Calculated properties

BaFeCoP<sub>2</sub> [I-4m2] | r²SCAN | formation energy: -0.82 eV per atom
Mg<sub>2</sub>Cd<sub>3</sub>ZnSe<sub>6</sub> [C222] | LDA | volume: 26.0 Å³ per atom
ScGaN2 [R3m], on the lattice of ScAlN2 | PBEsol0 | calculated band gap: 4.21 eV
Lu<sub>3</sub>GeSe<sub>2</sub> [Immm] | r²SCAN | bulk modulus: 81 GPa
K<sub>2</sub>Ca<sub>2</sub>BiAs [P4mm], +1.5% biaxial strain parallel to (001), zero out-of-plane strain | r2SCAN+D3(BJ)-ATM | calculated band gap: 1.45 eV
ZrV<sub>3</sub>B<sub>4</sub> [Pmm2], with the lattice vectors of ZrTa<sub>3</sub>B<sub>4</sub> | PBEsol | calculated band gap: 0.00 eV
Sn<sub>2</sub>Ge<sub>5</sub>C [Cmm2], biaxially strained by +0.8% in the (100) plane | PBEsol | density of states within about 0.2 eV of the Fermi level: 0.168 states/eV per atom | energy relative to the unstrained cell: 1.215 meV/atom | mean in-plane stress, positive in tension: 0.958 GPa
Zr<sub>3</sub>Hf<sub>3</sub>Ge<sub>2</sub>Si [P-62m] | rMS-RPBEl | density of states within about 0.4 eV of the Fermi level: 0.611 states/eV per atom
LaIr<sub>2</sub>Zn<sub>2</sub>B [P4/mmm] | LAK | formation energy: -0.64 eV per atom
tetragonal SiS<sub>2</sub>, biaxially strained by -0.8% in the (001) plane | r²SCAN | calculated smallest direct gap: 3.664 eV
K<sub>2</sub>FeGeTe<sub>4</sub> [I-42m], +1% strain applied along the [001] axis | r2SCAN+rVV10 | magnetic moment: 0.50 μB per atom
YPt<sub>2</sub>Ge<sub>2</sub> [I4/mmm] | WC | volume: 18.3 Å³ per atom
Ag<sub>2</sub>SiS<sub>3</sub> [Cc], -2% strain applied along the [010] axis | HISS | calculated band gap: 3.11 eV
BaCdIn3 [I-4m2], -1% uniaxial strain along [100] | SG4 | density of states within about 0.2 eV of the Fermi level: 0.329 states/eV per atom
MgNi2P2 [I4/mmm] | HSE06 | density of states within about 0.2 eV of the Fermi level: 0.304 states/eV per atom
Cd<sub>3</sub>Pt<sub>4</sub>Li [I4/mmm] | PET-OMAD-S (machine-learned potential) (remark: without LO-TO splitting) | highest zone-center phonon: 340 cm⁻¹
Co3Pt6NiPd2 [P-1] | r²SCAN | volume: 14.1 Å³ per atom
In<sub>3</sub>Ga<sub>4</sub>SbAs<sub>6</sub> [Cm] | PET-OMat-S (machine-learned potential) | shear modulus (Hill average): 29.41 GPa | Young's modulus (Hill average): 73.88 GPa | Poisson's ratio (Hill average): 0.256 | Vickers hardness (empirical estimate): 4.441 GPa | longitudinal speed of sound in a polycrystal: 4.138 km/s | transverse speed of sound in a polycrystal: 2.370 km/s
LaPdSb [F-43m] | PBEsol | density: 7.940 g/cm³ | mean distance to the nearest neighbour: 2.921 Å | lattice constant a: 6.747 Å | mean distance from the La site to its 4 nearest neighbours: 2.921 Å
ScInW<sub>2</sub>N<sub>6</sub> [Pm] | HSE06 | lattice constant a: 5.339 Å | lattice constant b: 3.492 Å | lattice constant c: 7.942 Å | density: 7.205 g/cm³ | mean distance to the nearest neighbour: 1.907 Å | β of the conventional cell: 107.8 °
Sc<sub>2</sub>TiO [P6<sub>3</sub>/mmc] | PBEsol | elastic constant C33: 231.9 GPa | elastic constant C44: 56.49 GPa | Poisson's ratio (Hill average): 0.248 | longitudinal speed of sound in a polycrystal: 7.040 km/s | transverse speed of sound in a polycrystal: 4.073 km/s | elastic Debye temperature: 540.0 K
MgZrIrIn [F-43m], +3% uniaxial strain along [110], other dimensions held | r²SCAN | calculated band gap: 0.77 eV
Pd<sub>2</sub>LiSn [Fm-3m] | PBEsol | volume: 15.3 Å³ per atom; vs experimental value: volume = 15.36 Å³/atom (diffraction)
ZnCdGe<sub>2</sub>As<sub>4</sub> [I-4] | PBEsol | volume: 23.7 Å³ per atom
MgZrCd [P4/nmm] | LDA | density of states within about 0.2 eV of the Fermi level: 0.561 states/eV per atom
BeHF [I2<sub>1</sub>2<sub>1</sub>2<sub>1</sub>], biaxially strained by -3% in the (100) plane | r2SCAN+D3(BJ) | volume: 9.4 Å³ per atom
CsRb<sub>3</sub>Cu<sub>2</sub>O<sub>4</sub> [Amm2] | SevenNet-l3i5 (machine-learned potential) | bulk modulus: 22 GPa
K<sub>3</sub>P [P6<sub>3</sub>/mmc], +3.6% biaxial strain parallel to (0001), zero out-of-plane strain | PBEsol | energy relative to the unstrained cell: 9.952 meV/atom | mean in-plane stress, positive in tension: 1.207 GPa
ScGaAlN3 [Imm2] | LDA | electron effective mass: 0.49 electron masses
AgCu<sub>5</sub> [P-62m] | HSE06 | formation energy: 0.06 eV per atom
Al<sub>2</sub>SnTe [I-42d] | LDA | lowest optical phonon at the zone centre (negative if imaginary): 54.24 cm⁻¹
Cd<sub>3</sub>Hg<sub>2</sub>S<sub>4</sub>Te [Imm2], at 1 GPa | r2SCAN+D4 | volume: 26.6 Å³ per atom